Calculated properties

When CsAgF3 [I4/mcm, no. 140] is calculated with DFT-r2SCAN, the unit-cell parameter a is 6.327 angstrom, the lattice constant c is 8.729 angstrom, the crystal density is 5.660 g/cm^3, the mean distance to the closest neighbouring atom is 2.324 angstrom and the average nearest-neighbor distance around Cs (CN = 12) is 3.140 angstrom. In the lab, it shows a = 6.489, c = 8.52 Å (diffraction).
We ran DFT-HSE06 on Mn2Pd5Sb [Pbam, no. 55] and found that its DOS within ~0.4 eV of EF is 0.282 states/eV per atom and its highest spin magnetic moment among all atomic sites is 4.477 μB.